Simulation summary

AlInN4Sc2 (R-3m) was studied in GGA-PBEsol, where its cell volume per atom equals 11 Å³ per atom. Within GGA-PBE, NiAs-type titanium monosulphide is found to have a cell volume per atom of 15 Å³ per atom. As measured, it has a volume of 15.18 Å³/atom (diffraction).